Simulation summary

* CaTiF6 (R-3): HSEsol calculated band gap 7.00 eV
* Hf₂PTe₂ (R3̄m, no. 166), with the lattice vectors of Hf₂PSe₂: optB88-vdW (remark: without LO-TO splitting) top zone-centre optical mode 369 1/cm
* hexagonal VSi₂, shear strain of +0.75% between the [112̄0] and [11̄00] directions: SevenNet-l3i5 (machine-learned potential) (remark: without LO-TO splitting) top zone-centre optical mode 398 1/cm
* CsRbNa₄Cu₂S₄ (Cmmm, no. 65): r²SCAN average distance between Rb and its 4 nearest neighbours 3.466 Å
* RhPtGe (F4̄3m, no. 216): HSE electronic DOS in a window of about ±0.2 eV centered on the Fermi energy 0.289 states/eV per atom, average Fermi velocity 10.06 10⁵ m/s, G_VRH 71.43 GPa, Young's modulus (Voigt–Reuss–Hill average) 192.5 GPa, stiffness matrix element C11 356.3 GPa, stiffness matrix element C12 138.0 GPa
* PbGeTe₄ (I422, no. 97), (001) plane strained biaxially by +0.5%: OFR2 average volume per atom 30.2 Å^3/atom
* Ba₄Ir₂Pt₂C₃N (Fmmm, no. 69): r²SCAN electronic DOS in a window of about ±0.4 eV centered on the Fermi energy 0.374 states/eV per atom
* HfWTi₂C₄ (Pmmm, no. 47): WC electronic DOS in a window of about ±0.2 eV centered on the Fermi energy 0.337 states/eV per atom
* HgZn₃S₄ (Cm, no. 8), at p = 2 GPa: r²SCAN (remark: without LO-TO splitting) top zone-centre optical mode 345 1/cm
* Fe₆Co₃Si₂Ge (C2/m, no. 12): r²SCAN electronic DOS in a window of about ±0.4 eV centered on the Fermi energy 0.711 states/eV per atom, spin polarisation of the electronic states near the Fermi level -38.90 %, highest Γ-point phonon frequency of the simulation cell 355.1 1/cm, largest local spin magnetic moment μ_spin 2.776 μ_B, alloy formation enthalpy from the P4/mmm parent compounds Fe₂CoGe and Fe₂CoSi 6.027 meV atom⁻¹
* MgCd₂BeS₄ (Pm, no. 6): GGA-PBEsol compression modulus 64 GPa
* WVRh6 (P-6m2): GGA-PBEsol average volume per atom 13.6 Å^3/atom
* TaGeSi (P4/mmm, no. 123): optB88-vdW electronic DOS in a window of about ±0.2 eV centered on the Fermi energy 0.274 states/eV per atom
* MgZnO2 (Cm): HSE calculated band gap 3.60 eV [experiment: Mg0.5Zn0.5O (alloy): band gap = 4.5 eV (film)]
* MgNiO₂ (Pmmm, no. 47): N12 net spin moment 0.00 μB/atom
* BaAgO₂ (Cmcm, no. 63): mBEEF electronic DOS in a window of about ±0.2 eV centered on the Fermi energy 0.737 states/eV per atom
* SnGeAs₂ (Cm, no. 8): optB88-vdW alloy formation enthalpy from the C2/m parent compounds GeAs and SnAs 14.69 meV atom⁻¹
* NaInZrSe₃ (P2₁/m, no. 11): r2SCAN+rVV10 average volume per atom 25.0 Å^3/atom
* Sc₅C₃N (P6₃mc, no. 186): r²SCAN average volume per atom 15.6 Å^3/atom
* Ga₂PAs (P3m1, no. 156), (0001) plane strained biaxially by +1%: r2SCANh calculated direct band gap 1.623 eV [experiment: GaP0.5As0.5 (alloy, F-43m): smallest direct gap = 2.04 eV (polycrystal, 1e+17 carriers per cm³, 300 K, electroreflectance)]
* r-BN (R3m), -1% uniaxial strain along [11-20]: GFN1-xTB (tight binding) average volume per atom 9.2 Å^3/atom [experiment: unstrained BN (F-43m): volume = 5.91 Å³/atom (diffraction)]
* Pb₂STe (R3̄m, no. 166): r2SCAN+rVV10 average volume per atom 29.9 Å^3/atom
* SrN3I (P21/m): HSE (remark: doubtful) directionally averaged hole effective mass (harmonic mean) 0.827 mₑ
* ZrTi₃S₈ (P1, no. 1): GFN1-xTB (tight binding) compression modulus 53 GPa
* w-BAs: r²SCAN direction-averaged lattice contribution to the thermal conductivity at 300 K 1071 W/(m·K), lattice contribution to the thermal conductivity normal to the c axis at 300 K 1156 W/(m·K), lattice thermal conductivity parallel to c (300 K) 900.8 W/(m·K), isotopically pure lattice thermal conductivity κ_pure at 300 K, averaged over x, y and z 1236 W/(m·K) [experiment: BAs (F-43m): thermal conductivity = 1000 W/(m K); BAs (cubic, F-43m): thermal conductivity = 1300 W/(m K); BAs (zincblende, F-43m): thermal conductivity = 1300 W/(m K) (single crystal, 298 K)]
* Ta₂WRu (Fm3̄m, no. 225): rMS-RPBEl average Fermi velocity 4.474 10⁵ m/s
* FeCoAl2 (Fm-3m), at 5 GPa: GGA-PBEsol stiffness matrix element C44 163.8 GPa, Hill-averaged Poisson ratio 0.238, longitudinal acoustic velocity (polycrystalline average) 7.936 km s⁻¹, transverse acoustic velocity v_T in polycrystalline form 4.654 km s⁻¹, Debye temperature derived from elastic moduli 689.4 K
* TiPtS₂Se₂ (C2/m, no. 12): GW (G₀W₀@HSE06) (remark: doubtful) calculated band gap 1.05 eV
* Ga₄Al₄TeSe₇ (P3m1, no. 156), -1% axial strain in the [112̄0] direction: DFT-LDA calculated band gap 0.57 eV
* chalcopyrite CuBS₂, (110) plane strained biaxially by +3%: r2SCAN+D3(BJ) (remark: without LO-TO splitting) top zone-centre optical mode 646 1/cm
* D019 WCo3 (P63/mmc), -3% uniaxial strain along [0001]: HSE (remark: doubtful) average volume per atom 11.3 Å^3/atom [experiment: unstrained WCo3 (P63/mmc): volume = 11.69 Å³/atom (diffraction)]
* SrAgSCl (P4/nmm), -1.2% uniaxial strain along [001]: HSE calculated direct band gap 2.125 eV